Calculated properties

Within HSE06, anti-ThCr2Si2-type La2BiO2 (-0.8% (001) biaxial strain) is found to have a computed band gap of 0.00 eV.

Within PBEsol+DMFT, LiTlInNbTe4 (I222) is found to have a computed band gap of 1.05 eV.

Within HSE06, hcp gold (P63/mmc) (+1% uniaxial deformation along [11-20]) is found to have a computed band gap of 0.00 eV. Experiment gives unstrained Au (Fm-3m) a band gap of 0 eV (a metal, no gap).

TiCrSe2 (P-31m) was studied in LDA (remark: doubtful), where its computed band gap equals 0.00 eV.

Within AM05, BiPO4 (Cmcm) is found to have a computed band gap of 3.85 eV. Experiment gives BiPO4 (P21/c) a band gap of 3.92 eV (powder, diffuse reflectance).

Within TPSSh, MgBe2Se3 (Cc) is found to have a computed band gap of 3.42 eV.

sphalerite zinc(II) selenide (-2% (110) biaxial strain) was studied in HSE06, where its computed band gap equals 2.43 eV. Experimentally, unstrained ZnSe (zincblende, F-43m) has a band gap of 2.7 eV (298 K).

Within r2SCAN, greenockite (cadmium sulphide) (-2% uniaxial deformation along [11-20]) is found to have a computed band gap of 1.56 eV. As measured, unstrained CdS (P63mc) has a band gap of 2.42 eV (bulk).

beryllium telluride (F-43m) (+1.5% (111) biaxial strain) was studied in DD-PBE0, where its computed band gap equals 2.69 eV. In experiments on unstrained BeTe (F-43m), the band gap is 2.8 eV.

Cd4SSeTe2 (R3m) (+0.5% biaxial strain in the (0001) plane) was studied in DSH+SOC, where its computed band gap equals 0.93 eV.

Within TPSS, rocksalt quicklime (Fm-3m) (-1% (111) biaxial strain) is found to have a computed band gap of 3.80 eV. Measurements on unstrained CaO (Fm-3m) find a band gap of 7.03 eV.

HfSn3O8 (P-4m2) (-1% uniaxial strain along [001]) was studied in r2SCAN+rVV10, where its computed band gap equals 2.90 eV.